First-principles data

When Ca4Cu2SbAsBi2 (space group Cm) is calculated with r2SCAN (remark: without LO-TO splitting), the highest zone-center phonon frequency is 241 cm-1. We ran PBEsol on WNbZrSnS8 (space group P-1) and found that its elastic Debye temperature is 284.7 K. We ran r2SCAN on Zr5Ru3 (space group P4/mmm) and found that its lowest optical phonon at the zone centre (negative if imaginary) is 62.29 cm⁻¹. When IrAgCu3 (space group Cm) (under biaxial strain of +3.6% in the (001) plane) is calculated with PBEsol, the density of states within about 0.2 eV of the Fermi level is 0.597 states/eV per atom, the energy relative to the unstrained cell is 35.79 meV/atom and the mean in-plane stress, positive in tension is 10.95 GPa. When Ag3PtCu2Al2 (space group Fmmm) is calculated with EAM (force field) (remark: doubtful: it relaxed to a cell whose proportions differ from the given one's by over 8%), the shear modulus (Hill average) is 45.59 GPa, the Young's modulus (Hill average) is 122.2 GPa, the highest zone-centre vibration of the computed cell is 303.6 cm⁻¹, the energy of mixing from Pt2CuAl and Ag2CuAl in the P4/mmm structure is 85.89 meV/atom, the Poisson's ratio (Hill average) is 0.340 and the longitudinal speed of sound in a polycrystal is 4.444 km/s. When Rb2LiBi (space group Cmcm) (under biaxial strain of -1% in the (001) plane) is calculated with HSE06, the lattice constant a is 11.15 Å, the lattice constant b is 8.837 Å, the lattice constant c is 6.680 Å, the density is 3.905 g/cm³, the mean distance to the nearest neighbour is 3.250 Å and the shortest distance from Bi to its first shell of neighbours is 2.744 Å. We ran N12 on Sr2SnS3Se (space group Ama2) and found that its hole mass (harmonic mean over directions) is 1.751 m_e. We ran HSE06 on fluorite-type PtAl2 (ε_[111] = -1.2%, uniaxial) and found that its lowest optical phonon at the zone centre (negative if imaginary) is 235.8 cm⁻¹. We ran r2SCAN on AgZnAlSe3 (space group Cm) and found that its hole mass (harmonic mean over directions) is 0.926 m_e. When Ge3C (space group P-4m2) is calculated with HSE06 (remark: doubtful: it includes the strain energy of another functional's geometry), the energy of mixing from Ge and C in the Fd-3m structure is 564.6 meV/atom. When CuAlSn (space group F-43m) is calculated with HSE06, the elastic constant C44 is 35.46 GPa, the Poisson's ratio (Hill average) is 0.325, the longitudinal speed of sound in a polycrystal is 4.447 km/s, the transverse speed of sound in a polycrystal is 2.265 km/s and the elastic Debye temperature is 284.2 K. When TaNiSi (space group F-43m) (under biaxial strain of -2% in the (001) plane) is calculated with r2SCAN, the density is 10.16 g/cm³, the mean distance to the nearest neighbour is 2.423 Å, the shortest distance from Ni to its first shell of neighbours is 2.423 Å, the longest distance from Ni to its first shell of neighbours is 2.423 Å and the strain normal to the (001) plane is 2.123 %. When Co2Al2Si (space group C2/m) is calculated with HSE06, the volume is 12 Å³/atom. We ran HSE06 on Y3SiC (space group Pm-3m) (at the lattice parameters of Sc3SiC) and found that its lowest optical phonon at the zone centre (negative if imaginary) is 147.8 cm⁻¹. When Hf2Zr4BC3 (space group C2) is calculated with HSE12s, the volume is 16 Å³/atom. We ran PBEsol on NiGeO3 (space group R3c) (remark: not the ground state; doubtful: the gap is so narrow that the bands may be inverted) and found that its mean electron effective mass is 0.29 m_e. When ordered Ta3Te1.5S0.5 (space group Amm2) (ε_[010] = -2%, uniaxial) is calculated with r2SCAN+D3(BJ), the lowest optical phonon at the zone centre (negative if imaginary) is 32.30 cm⁻¹. We ran optB88-vdW on RhPt2Sn (space group P4/mmm) (ε = +2.4% along [110], all other strain components zero) and found that its density of states within about 0.2 eV of the Fermi level is 0.687 states/eV per atom and its mean Fermi velocity is 2.810 10⁵ m/s. When CaCo2B2O (space group I4/mmm) is calculated with HSE06, the computed band gap is 0.0 eV. We ran HSE06 on La2Ti2O7 (space group C2/m) and found that its volume is 16 Å³/atom. As measured, La2Ti2O7 (P21) has a volume of 12.65 Å³/atom (diffraction). When Pd2AuIn (space group P4/mmm) is calculated with PET-OMat-S (machine-learned potential), the volume is 17 Å³/atom. We ran PET-OMat-S (machine-learned potential) on HfV3C4 (space group Pmm2) (remark: without LO-TO splitting) and found that its highest zone-center phonon frequency is 675 cm-1. When Ca2GaSbO6 (space group I4/m) is calculated with MACE-MPA-0 (machine-learned potential), the formation energy is -2.4 eV/atom. We ran r2SCAN+D3(BJ)-ATM on ordered Zn0.5Cd0.5Ga2O4 (space group C2/m) and found that its computed smallest direct gap is 1.633 eV. When Mg2Rh6C (space group Fm-3m) is calculated with LDA, the density of states within about 0.2 eV of the Fermi level is 0.675 states/eV per atom. When ordered ZnSe0.25Te0.75 (space group R3m) is calculated with rSCAN (remark: doubtful: it includes the strain energy of another functional's geometry), the formation energy is -0.6 eV/atom. When Zn3S2Te (space group P3m1) is calculated with Stillinger-Weber (force field), the lowest optical phonon at the zone centre (negative if imaginary) is 68.43 cm⁻¹. We ran PET-OMAD-S (machine-learned potential) on Ca2CdZnTe4 (space group I-4) and found that its formation energy is -0.8 eV/atom. When ordered In0.25Ga0.25Al0.5N (space group Amm2) is calculated with r2SCAN, the volume is 12 Å³/atom. When ZnTe (space group P3m1) is calculated with r2SCAN (remark: without LO-TO splitting), the highest zone-center phonon frequency is 202 cm-1. Measurements on ZnTe (zinc blende, F-43m) find a highest zone-centre phonon of 177 cm⁻¹ (single crystal, 300 K, off-resonance Raman). We ran PBEsol on NaLa2RuO6 (space group C2/m) (remark: not the ground state) and found that its bulk modulus is 101 GPa. When CdZnSi2SbP3 (space group P1) (at 4 GPa) is calculated with r2SCAN, the lowest optical phonon at the zone centre (negative if imaginary) is 66.86 cm⁻¹.